{"compound": "trigonal Sc3PdCu8", "space_group": "P3m1", "method": "r2SCAN", "net magnetic moment μ [μB per atom]": 0.00}
{"compound": "L12 Cu3Au", "system": "(111) slab", "method": "r2SCAN", "surface energy per unit area [J m⁻²]": 1.33}
{"compound": "trigonal MgZnTeSe", "space_group": "P3m1", "system": "temperature: 900, bands: hse06, carriers: electrons, doping: 19", "method": "derived from AMSET without the carriers' screening of phonons (r2SCAN's bands fitted to HSE06's, with spin-orbit coupling), and from the phonons' Boltzmann equation (r2SCAN)", "ZT_max (n-type, T = 900 K, κ_ph scaled from 300 K)": 0.125}
{"compound": "cubic Zn3BeSe4", "space_group": "P-43m", "method": "r2SCAN", "atomic volume [Å³ per atom]": 21.3}
{"compound": "tetragonal Cd2TeSe", "space_group": "P-4m2", "system": "gap: G0W0, wavelength: 589, thickness: 500", "method": "G0W0 from r2SCAN (with r2SCAN's spin-orbit coupling added)", "computed E_g^SOC [eV]": 1.38, "computed difference between the minimum direct and fundamental band gaps including spin–orbit coupling [eV]": 0.00}
{"compound": "cubic Ag4(SO4)Te", "space_group": "P2_13", "system": "(210) slab", "method": "r2SCAN", "surface energy per unit area [J m⁻²]": 0.42}
{"compound": "tetragonal ThOs2Ge2", "space_group": "I4/mmm", "system": "(103) slab", "method": "r2SCAN+rVV10", "electron work function [eV]": 4.49}
{"compound": "cubic TiIrBe2", "space_group": "Fm-3m", "system": "(100) slab", "method": "r2SCAN", "surface energy per unit area [J m⁻²]": 2.44}
{"compound": "orthorhombic Rb2PbO3", "space_group": "Cmc2_1", "method": "r2SCANh", "atomic volume [Å³ per atom]": 20.2, "measured": "volume 20.34 Å³/atom (diffraction)"}
{"compound": "chalcopyrite-type zinc germanium phosphide", "method": "an optimally tuned hybrid (PBE-based, with a spin-orbit correction)", "computed E_g^dir − E_g (optimally tuned hybrid) [eV]": 0.16}
{"compound": "monoclinic Li4ZnTeO6", "space_group": "C2", "method": "DD-RSH-CAM with spin-orbit coupling", "computed energy gap [eV]": 6.91}
{"compound": "hexagonal Sc2HgN", "space_group": "P6_3/mmc", "method": "r2SCAN", "shear modulus μ [GPa]": 60, "elastic modulus (E) [GPa]": 154}
{"compound": "SrRh2O4", "space_group": "Pnma", "method": "r2SCAN", "compression modulus [GPa]": 191}
{"compound": "monoclinic Y8As3S4", "space_group": "C2/m", "method": "isotropic Eliashberg theory in r2SCAN", "superconducting T_c within the isotropic approximation to Eliashberg theory [K]": 0.0}
{"compound": "orthorhombic Sc3CoC4", "space_group": "Immm", "method": "r2SCAN+rVV10", "computed energy gap [eV]": 0.00, "measured": "band gap 0 eV (a metal, no gap)"}
{"compound": "hexagonal indium monosulfide", "space_group": "P6_3/mmc", "system": "carriers: holes", "method": "a model fitted to full electron-phonon transport (PBEsol, on bands fitted to HSE06's)", "optimal orientation-averaged p-type S²σ from a model fitted to full e-ph matrix elements [μW/(cm K²)]": 5.1}
{"compound": "α-zirconium monosilicide", "method": "G0W0 from r2SCAN", "excited-electron lifetime at 2 eV from one-shot GW [fs]": 10.6, "inelastic mean free path (IMFP) of 2 eV electrons from G₀W₀ [nm]": 5.2, "inelastic mean free path (IMFP) of 5 eV electrons from G₀W₀ [nm]": 0.8, "hot-hole lifetime at 2 eV (G0W0) [fs]": 10.0, "hole IMFP at 2 eV (G0W0) [nm]": 2.8}
{"compound": "Cu2InAlTe4", "space_group": "I-4", "system": "(100) surface", "method": "r2SCAN", "surface energy per unit area [J m⁻²]": 0.61}
{"compound": "tetragonal Ag2MgGeS4", "space_group": "I-4", "method": "Boltzmann equation in r2SCAN+rVV10", "off-diagonal fraction κ_OD/κ_L at 300 K (BTE, r2SCAN) [%]": 27.20, "κ_L anisotropy (max/min) at 300 K from the r²SCAN phonon BTE": 1.22, "smallest principal value of the lattice thermal conductivity tensor at 300 K from the Boltzmann transport equation with r²SCAN [W m-1 K-1]": 0.51, "⟨Γ/ω⟩ (phonon BTE, r2SCAN, 300 K) [%]": 5.51, "BTE-calculated mean phonon thermal conductivity κ_ph at 300 K using the r²SCAN functional [W m-1 K-1]": 0.58}
{"compound": "Mg3ZnSe4", "space_group": "P-43m", "system": "temperature: 300", "method": "Boltzmann equation in PBEsol", "average lattice thermal conductivity at 300 K from the Boltzmann transport equation (PBEsol) [W m-1 K-1]": 12.44, "smallest principal value of the PBEsol BTE lattice thermal conductivity tensor at 300 K [W m-1 K-1]": 12.44, "ratio of highest to lowest directional lattice thermal conductivity at 300 K from the Boltzmann transport equation with PBEsol": 1.00, "mean relative phonon linewidth at 300 K (BTE, PBEsol) [%]": 0.91, "interband tunnelling share of κ_lat at 300 K (Boltzmann equation, PBEsol functional) [%]": 1.24}
{"compound": "tetragonal LiHfON", "space_group": "P4/mmm", "method": "r2SCAN", "net magnetic moment μ [μB per atom]": 0.00}
{"compound": "tetragonal KAuSe2", "space_group": "P4/mbm", "method": "r2SCAN+rVV10", "BTE-calculated LTC along the a axis at 300 K using r2SCAN [W m-1 K-1]": 0.83, "r2SCAN lattice thermal conductivity κ_L in the b direction at 300 K from the phonon Boltzmann equation [W m-1 K-1]": 0.83, "c-axis lattice thermal conductivity at 300 K from the Boltzmann transport equation with r2SCAN [W m-1 K-1]": 7.66, "phonon mean free path at 50% cumulative lattice thermal conductivity at 300 K (BTE, r2SCAN) [nm]": 19.4, "r2SCAN-BTE orientationally averaged lattice thermal conductivity at 300 K in the isotopically pure limit [W m-1 K-1]": 3.14, "proportion of heat-carrying phonon scattering due to four-phonon interactions in an r2SCAN BTE calculation at 300 K [%]": 12.7}
{"compound": "Hf2AlC MAX phase", "system": "gap: HSE06", "method": "Meep, on r2SCAN", "mask-induced best-focus difference between two pitches [nm]": 6.6, "contrast of the reticle's dense line/space pattern [%]": 95.6}
{"compound": "orthorhombic LaAu3Si2", "space_group": "Cmcm", "method": "r2SCAN", "shear modulus μ [GPa]": 42, "elastic modulus (E) [GPa]": 112}